First-principles data

NbTaLi2O6 in R3, #146 was studied in rev-vdW-DF2 (remark: doubtful), where its electron band mass equals 3.12 m0.
TiPbN2 in R-3m, #166 (at 15 GPa) was studied in DFT (PBE), where its atomic volume equals 12 Å³ per atom.
Within r2SCAN meta-GGA, PbRb2ClF6 in Fm-3m, #225 (on the lattice of Cs2PbClF6) is found to have a mean nearest-neighbor separation of 2.420 Å and an average distance from the Rb site to its 12 nearest neighbors of 3.438 Å.
Cd3Te3O10 in P2_1, #4 was studied in DFT (PBEsol), where its atomic volume equals 15 Å³ per atom.
NbCuCs2Se4 in Fddd, #70 was studied in DFT (PBE), where its computed energy band gap equals 1.7 eV.
Within r2SCAN meta-GGA, PdPtGeSi in P2_1/m, #11 (+0.5% biaxial strain in the (100) plane) is found to have a near-Fermi-level density of states (DOS, window half-width ≈ 0.2 eV) of 0.262 states/eV per atom, a total energy per atom referenced to zero strain of 0.562 meV atom⁻¹ and an average of the two in-plane principal stresses (tension taken as positive) of 1.170 GPa.
Within HSE06@PBE, GaS (gallium(II) sulfide) in R-3m, #166 is found to have a computed lowest direct bandgap of 2.352 eV. In experiments on GaS (3-layer polytype, R-3m), the band gap is 2.55 eV (film, room-temperature photoluminescence).
ScInZn2O5 in P6_3/mmc, #194 was studied in DFT (PBEsol), where its ΔE_f equals -2.1 eV per atom.